Calculations on Cs incorporated on the Ba sublattice (14-fold site) in Ba3Ag2 (space group R-3) (1 in 18) with BLYP (remark: doubtful: it includes the strain energy of another functional's geometry) yield a substitution energy E_sub of 0.69 eV.

With r2SCAN, we obtain for the (010) Pt4CuSn surface (space group C2/m) (9.4 Å film) a workfunction of 5.34 eV.

With PET-OMat-S (machine-learned potential), we obtain for Ga incorporated on the Al sublattice in Zr2ZnAl (space group I4/mmm) (1 in 8) a substitution energy E_sub of -0.23 eV.

With PBEsol, we obtain for the (11-20) HfCu2 surface (space group P6/mmm) (6.3 Å film) a calculated energy gap of 0.00 eV.

With optB88-vdW, we obtain for Ge substituting for Si (3-fold site) in Hf3Ni2Si4 (space group C2/m) (1 in 12) a density of states within about 0.4 eV of the Fermi energy of 0.382 states/eV per atom.

With rev-vdW-DF2, we obtain for a neutral N interstitial in Ti5Si (space group R32) (24-atom cell, Ti-rich) (remark: doubtful: it includes the strain energy of another functional's geometry) an energy of formation of -2.54 eV.

Calculations on Y3Pt (space group Pnma) with SOGGA (remark: doubtful: it includes the strain energy of another functional's geometry) yield a ΔHf of -0.64 eV/atom.

With mBEEF, we obtain for IrInO4 (space group P21/c) a cell volume per atom of 11.8 A^3/atom.

Calculations on Ga incorporated on the Mn sublattice in a sheet of VMn3Te8 (1 in 9) with HSE06 (remark: doubtful: it includes the strain energy of another functional's geometry) yield a substitution energy E_sub of 0.97 eV.

With r2SCAN, we obtain for the (100) U2Pt2In surface (space group P4/mbm) (11.5 Å film) (remark: not the ground state) a workfunction of 3.29 eV.

Calculations on Li incorporated on the Sc sublattice in wolframite-type scandium orthotantalate (1 in 4) with r2SCAN yield a highest spin moment of any atom of 0.675 μ_B.

With sX-LDA, we obtain for the (110) half-Heusler lithium magnesium nitride surface (3.5 Å film) a calculated energy gap of 1.62 eV. In experiments on bulk LiMgN (alloy, Fm-3m), the band gap is 3.3 eV.

Calculations on the (001) KTlCl4 surface (space group I41/a) (11.3 Å film) with PBEsol yield a surface energy of 0.08 J/m2.

Calculations on B8P6SbAs (space group Amm2) with PBEsol (remark: doubtful: it relaxed to a cell whose proportions differ from the given one's by over 8%) yield an electron effective mass of 0.30 m_e.

With PBEsol, we obtain for Ga incorporated on the Mn sublattice in orthorhombic MnAl6 (1 in 4) a density of states within about 0.4 eV of the Fermi energy of 0.420 states/eV per atom.

Calculations on Y2Sc3In3N8 (space group P-4m2) with r2SCAN yield a lattice constant a of 4.676 Å and a c-axis length of 9.314 Å.

With BEEF-vdW, we obtain for Ga incorporated on the Zn sublattice (6-fold site) in Au6Zn8Sn (space group R-3) (1 in 16) (remark: doubtful: it includes the strain energy of another functional's geometry) a substitution energy E_sub of 0.04 eV.

Calculations on the (110) Ti3Fe2Pd surface (space group P4/mmm) (6.1 Å film) with r2SCAN yield a surface energy of 2.35 J/m2.

Calculations on LaAgZn2 (space group Pnma) with PET-OMAD-S (machine-learned potential) yield a Voigt–Reuss–Hill shear modulus of 30.43 GPa, a VRH Young's modulus of 79.78 GPa, a Voigt-Reuss-Hill Poisson ratio ν_VRH of 0.311, a polycrystalline longitudinal sound velocity of 3.765 km/s, a transverse wave speed cT in a polycrystalline solid of 1.973 km/s and a Debye temperature from elastic constants of 241.9 K.

With rev-vdW-DF2, we obtain for TiNbI6 (space group C2/m) (remark: doubtful) a cell volume per atom of 34.0 A^3/atom.

Calculations on the (110) Sc2RuIr surface (space group Fm-3m) (4.5 Å film) with TM yield a density of states within about 0.2 eV of the Fermi energy of 1.090 states/eV per atom.

Calculations on BaGaAlS4 (space group P4/nbm) with r²SCAN+D3(BJ) yield a calculated maximum gap around the Fermi energy of 3.195 eV and a calculated highest occupied to lowest unoccupied eigenvalue gap of 3.195 eV.

With vdW-DF-cx, we obtain for a neutral C-on-B antisite in RbBC4N4 (space group I41/a) (40-atom cell, from the pure elements) (remark: doubtful: it includes the strain energy of another functional's geometry) an energy of formation of 4.96 eV.

With LDA, we obtain for a sheet of MgPSe3 (space group R-3) (1 layer) an EA of 4.06 eV.